First-principles data

tetragonal Li2LaAg2 (space group I4/mmm) by r²SCAN => density 5.66 g/cm³, energy above competing phases 60 meV/atom, states at Fermi level 0.66 per eV per atom
orthorhombic MgThO3 (space group Pnma), nonmagnetic calculation by r2SCAN+U => shear modulus 84.2 GPa, Young's modulus 213 GPa
tetragonal NdPd2O4 (space group I4_1/a) by GGA-PBE (remark: 4f moments left out) => largest atomic moment 0.06 μB, magnetisation 0.03 T, size of the spin polarisation at Fermi level 15 %, lead of parallel spins over the best other order 1 meV per magnetic atom
pyrochlore Sm2Tc2O7 by r²SCAN (remark: 4f moments left out) => net magnetic moment 0.00 μB/atom
LaCd2 (space group P6/mmm) by r²SCAN (remark: the magnetic order is undecided) => largest atomic moment 0.12 μB, magnetisation 0.00 T, size of the spin polarisation at Fermi level 0.0 %, lead of parallel spins over the best other order -3 meV per magnetic atom
monoclinic MgSiO2(OH)2 (space group Pm) by r2SCAN+D3 => density 3.23 g/cm³, energy above competing phases 190 meV/atom; vs experiment: MgSiO2(OH)2 (phase H, Pnnm): density 3.466 g/cm³
CdCN2 (space group R-3m) by r2SCAN+rVV10 => volume 13.0 Å³/atom; vs experiment: volume 13.10 Å³/atom (diffraction)
RuCu4Zn2 (space group R-3m) by r²SCAN => shear modulus 42 GPa, Young's modulus 117 GPa
GdVB4 (space group P6/mmm) by r²SCAN => density 7.11 g/cm³, cohesive energy 6.24 eV/atom, states at Fermi level 0.21 per eV per atom
WTe2 (space group Pmn21) by HSE => theoretical band gap 0.00 eV; vs experiment: WTe2 (1T' monolayer, Pmn21): band gap 0.06 eV (monolayer, film, ARPES)
rhombohedral PbGeO3 (space group R-3) by r2SCAN+rVV10 => formation energy -1.69 eV/atom
orthorhombic BiMg2VO6 (space group Cmcm) by r2SCAN+rVV10 => net magnetic moment 0.00 μB/atom
triclinic TmCuW2O8 (space group P-1) by r²SCAN => formation energy -2.48 eV/atom
cubic Ti3MnC3N (space group Pm-3m) by r²SCAN => formation energy -0.92 eV/atom
trigonal SnSeS (space group P3m1) by HSE => theoretical band gap 1.67 eV; vs experiment: SnSeS (alloy, P-3m1): band gap 1.59 eV (nanostructure, diffuse reflectance)
rhombohedral CuNbF6 (space group R-3) by B3LYP => net magnetic moment 0.00 μB/atom